BaHo2PdO5 (P4/mbm): theory against experiment

Lattice constant a. Calculations give 6.463 Å with GGA-PBEsol. Experiment gives 6.522 Å (diffraction).

Volume. Calculations give 14.03 Å³/atom with PET-OMat-S (machine-learned potential), 13.64 Å³/atom with r²SCAN, 13.98 Å³/atom with GGA-PBE, 13.55 Å³/atom with r²SCANh and 13.48 Å³/atom with GGA-PBEsol. Experiment gives 13.84 Å³/atom (diffraction).

Lattice constant c. Calculations give 5.811 Å with GGA-PBEsol. In the lab it is 5.855 Å (diffraction).